Calculated properties

According to r²SCAN, Mn3FeCo4As2 (space group I4/mmm) has a magnetic moment per atom of 0.00 μB per atom.

At the LDA level, radium barium oxide (RaBa3O4) (space group Pm-3m) shows a theoretical minimum direct band gap of 1.50 eV and a theoretical fundamental gap including spin–orbit effects of 1.24 eV.

According to r²SCAN, BaTiN2 (space group P4/nmm) has a theoretical minimum direct band gap of 1.21 eV and a theoretical fundamental gap including spin–orbit effects of 1.01 eV.

According to r²SCAN, the Ta-W-Al compound TaW2Al (space group P4/nmm) has a heat of formation of -0.04 eV atom⁻¹.

According to r²SCAN, harmonic, CaO (burnt lime) (space group Pm-3m) (at: M) has a lowest Γ-point optical phonon frequency (r2SCAN, negative if imaginary) of 153 1/cm, a highest Γ-point phonon frequency without LO-TO splitting (r2SCAN) of 153 1/cm, a r2SCAN minimum phonon frequency ω_min over cell-doubling modes (< 0 if imaginary) of -128 1/cm, a largest imaginary phonon frequency (r2SCAN, given as negative, 0 if none) of -128 1/cm, a maximum phonon frequency (r2SCAN) of 540 1/cm and a lowest phonon frequency at the M point (r2SCAN, negative if imaginary) of -128 1/cm. When CaO (Fm-3m) is measured, the highest zone-centre phonon is 295 cm⁻¹ (infrared dielectric response).

According to r²SCAN, the (108) surface of Mg8TiHg7 (space group P4mm) (remark: on the second side of (108), next to Ti) has a r²SCAN barrier height ΔE‡ for dissociating adsorbed H2 of 0.28 eV, a final-state energy for H2 dissociation onto adjacent sites (r2SCAN) of -1.00 eV and a transition-state energy ETS for dissociative adsorption of H2 (r²SCAN) of -0.05 eV.

According to r²SCANh, BeCu15B16PSe31 (space group P1) has a volume per atom of 16.7 Å3/atom.

At the r²SCAN level, sodium calcium gadolinium fluoride (NaCa6GdF16) (space group P-6m2) shows a volume per atom of 12.2 Å3/atom.

At the r²SCAN+rVV10 level, zinc beryllium telluride (ZnBe3Te4) (space group Pmn21) shows a bulk modulus of 58 GPa.

At the r²SCAN level, a (001) slab of Cr-Al compound Cr2Al (space group I4/mmm) shows an E_surf of 1.96 J/m².

At the DD-r²SCANH with spin-orbit coupling level, magnesium tantalum niobium nitride (Mg4TaNbN6) (space group C2) shows a theoretical band gap of 2.09 eV.

At the r²SCAN level, a (111) slab of Ru-Zr-Al compound Ru2ZrAl (space group Fm-3m) shows an E_surf of 2.58 J/m².

At the r²SCAN level, HoPaO4 (space group P4/mmm) (remark: 4f levels left out) shows a theoretical band gap of 2.82 eV.

At the r²SCAN level, the (0001) surface of Re3N (space group P63/mmc) shows a work function of 5.65 eV.

According to r²SCAN, V4TlSe6S2 (space group Cm) has a ρ of 4.87 g/cm3, a formation energy with respect to competing phases of 25 meV/atom, an atomisation energy per atom of 4.11 eV atom⁻¹ and an electronic DOS g(EF) of 0.10 per eV per atom.

According to r²SCAN, YFe2B2 (space group I4/mmm) has a heat of formation of -0.35 eV atom⁻¹.

At the r²SCAN+rVV10 level, InNbMoO7 (space group P21/m) shows a bulk modulus of 91 GPa.

According to r²SCAN, SrHf8C2N8 (space group Cmcm) has a heat of formation of -1.73 eV atom⁻¹.

According to r²SCAN, nickel rhodium oxide (Ni2RhO6) (space group P42/mnm) has a volume per atom of 9.3 Å3/atom.

According to r²SCAN, the Hf-Ti-Ga compound HfTiGa4 (space group I-4m2) has a volume per atom of 16.3 Å3/atom.

At the r²SCAN level, LaScB2O6 (space group P-1) (remark: without LO-TO splitting) shows a top zone-centre optical mode of 1359 1/cm.

According to r²SCAN, a neutral Co vacancy in Zr12Co15Al32 (space group R3m) has a total magnetic moment change ΔM upon vacancy formation of -0.39 μ_B.

According to HSEsol, ScBeZnMgNaSe5 (space group Pm) has a volume per atom of 20.9 Å3/atom.

According to r²SCAN, the (101) surface of TiMnCo (space group Cmcm) has a work function of 4.16 eV.